DFT results

We ran r²SCANh on Nb3ScO6 [P63/mcm, #193] and found that its average volume per atom is 11.8 Å3/atom. We ran r2SCAN meta-GGA on Ga2OF4 [P21/c] and found that its average volume per atom is 12.1 Å3/atom. When Cs2Mg3W4O16 [I-42d] is calculated with r²SCAN+U, the average volume per atom is 19.1 Å3/atom. When NbTi3N4 [P3m1, #156] is calculated with r2SCAN meta-GGA, the average volume per atom is 9.8 Å3/atom. We ran r²SCAN+U on VCrF4 [C2/m, #12] and found that its average volume per atom is 12.7 Å3/atom. When ScMgAl6 [Fm-3m] is calculated with r2SCAN meta-GGA, the average volume per atom is 17.2 Å3/atom. When Ni4AgO5 [C2/m, #12] is calculated with r2SCAN meta-GGA, the average volume per atom is 9.7 Å3/atom. We ran r²SCAN+U+rVV10 on hafnium vanadate [R-3, #148] and found that its average volume per atom is 16.5 Å3/atom. Experiment gives HfV2O7 (Pa-3) a volume of 16.77 Å³/atom (diffraction). When LaMgTaO5 [P4/nmm] is calculated with r2SCAN meta-GGA, the average volume per atom is 15.4 Å3/atom. We ran r²SCAN+rVV10 on Hg2Ba3KSb2O12 [Pn-3m, #224] and found that its average volume per atom is 14.5 Å3/atom. We ran r2SCAN meta-GGA on Ti4Be3N6 [P-6m2, #187] and found that its average volume per atom is 8.5 Å3/atom. We ran r2SCAN meta-GGA on Hf2Zr2CN3 [R-3m] and found that its average volume per atom is 12.1 Å3/atom. We ran r2SCAN meta-GGA on disodium disilicate [I41, #80] and found that its average volume per atom is 13.7 Å3/atom. Experiment gives Na2Si2O5 (P21/c) a volume of 13.64 Å³/atom (diffraction). We ran r2SCAN meta-GGA on ZrW2O8 [C2/m] and found that its average volume per atom is 15.8 Å3/atom. When ZrW2O8 (P213) is measured, the volume is 17.44 Å³/atom (diffraction). We ran r2SCAN meta-GGA on Zn3CdSb8O16 [P222, #16] and found that its average volume per atom is 16.1 Å3/atom. When Nb2O3F3 [C2/c, #15] is calculated with r2SCAN meta-GGA, the average volume per atom is 15.6 Å3/atom. We ran r²SCAN+rVV10 on MgPb3SeS3 [I-43m, #217] and found that its average volume per atom is 24.8 Å3/atom. We ran r²SCANh on ZnCu2SiTe2S2 [C2, #5] and found that its average volume per atom is 21.9 Å3/atom. When Zn2Mg4Sr3N6 [C2/m, #12] is calculated with r2SCAN meta-GGA, the average volume per atom is 14.0 Å3/atom. When platinum cobalt oxide [R-3m, #166] is calculated with r2SCAN meta-GGA, the average volume per atom is 10.2 Å3/atom. When MoYN3 [C2/c, #15] is calculated with r2SCAN meta-GGA, the average volume per atom is 14.9 Å3/atom. When Ni4Mn2TaZrSb4 [I-4, #82] is calculated with r2SCAN meta-GGA, the average volume per atom is 18.0 Å3/atom. We ran r2SCAN meta-GGA on Ge4CO6 [F-43m, #216] and found that its average volume per atom is 15.1 Å3/atom. We ran r2SCAN meta-GGA on Mg2Zr2TeO12B2 [C2, #5] and found that its average volume per atom is 10.7 Å3/atom. When MoO2F [P4/mmm, #123] is calculated with r²SCAN+U, the average volume per atom is 14.6 Å3/atom. When MnPo7O16 [C2, #5] is calculated with r2SCAN meta-GGA, the average volume per atom is 13.9 Å3/atom. We ran r2SCAN meta-GGA on Ni5Si3 [Pbam, #55] and found that its average volume per atom is 10.7 Å3/atom. When Zn4SbTe2I [I-42m] is calculated with r2SCAN meta-GGA, the average volume per atom is 29.7 Å3/atom. We ran r2SCAN meta-GGA on Sn2Rb2Te3 [I213, #199] and found that its average volume per atom is 49.7 Å3/atom. We ran r2SCAN meta-GGA on PdCsTe [Pnma, #62] and found that its average volume per atom is 36.9 Å3/atom. We ran r2SCAN meta-GGA on MoZn2Ga [P4/mmm] and found that its average volume per atom is 14.3 Å3/atom. When BeLa2GeO6 [Fm-3m, #225] is calculated with HSE06 hybrid DFT, the average volume per atom is 10.6 Å3/atom.